Calculated properties

When a (11-20) film of HgAsP (about 9 Å thick (on the ordered crystal's own axes)) is calculated with hybrid DFT (HSE06), the calculated smallest direct gap is 0.523 eV.
When vanadium at the Cr position in intermetallic CrMnAl (I4mm) (substituted fraction x = 1/9) is calculated with DFT (r2SCAN), the substitution energy E_sub is -0.6 eV.
When Mg3SnSe4 (I-42m) is calculated with DFT-PBEsol (remark: without LO-TO splitting), the highest optical phonon frequency at Γ is 281 cm⁻¹.
We ran DFT (r2SCAN) on a neutral Cs vacancy in PdCs2I2Br4 (I4/mmm) (36-atom supercell) and found that its average outward relaxation of the first-neighbor shell around the defect is 0.106 Å and its largest host-atom relaxation distance is 0.295 Å.
When intermetallic Ni6AgCu (P-1) is calculated with N12, the magnetization M is 0.3 Bohr magnetons per atom.
When intermetallic Mg2Y (I41/amd) is calculated with DFT-PBEsol, the atomic volume is 26 Å³/atom. Experimentally, Mg2Y (P63/mmc) has a volume of 25.47 Å³/atom (diffraction).
We ran r2SCAN-L on a neutral vanadium vacancy in intermetallic VCr3 (P4/mmm) (32-atom supercell) and found that its electronic density of states near the Fermi level (within about 0.4 eV) is 0.820 states/eV per atom.
When Ge4Ga4Bi4SeS3 (P3m1) is calculated with r2SCAN+D3(BJ), the atomic volume is 27 Å³/atom.
When Mo at the Mg position in MgAl2O4 (magnesium aluminum oxide) (Cmcm) (substituted fraction x = 1/6) is calculated with hybrid DFT (HSE06), the cell parameter a is 2.795 Å, the lattice constant b is 9.220 Å, the lattice parameter c is 9.441 Å, the average nearest-neighbor distance at the 6-coordinate dopant site is 2.251 Å and the change in average atomic volume is 2.389 %.
When CdSnZn2Te4 (I-4) is calculated with PET-OMat-S (machine-learned potential) (remark: doubtful: the cell is unstable against strain in DFT), the G_Hill is 6.96 GPa, the Young's modulus (Voigt–Reuss–Hill average) is 19.56 GPa, the stiffness matrix element C11 is 47.05 GPa, the stiffness matrix element C12 is 29.57 GPa, the stiffness matrix element C13 is 28.70 GPa and the stiffness matrix element C33 is 40.77 GPa.
When a (010)-oriented surface of Na2CrF4 (sodium chromium fluoride) (P21/c) (14.0-Å-thick slab) is calculated with PBEsol+DMFT, the largest paramagnetic-state d-shell local moment at long times is 3.923 Bohr magnetons and the largest instantaneous d-shell magnetic moment is 3.951 Bohr magnetons.
We ran DFT (r2SCAN) on the (100) surface of BaAu2GaAl (I-4m2) (6.7 Å film) and found that its γ_surf is 0.8 J/m^2.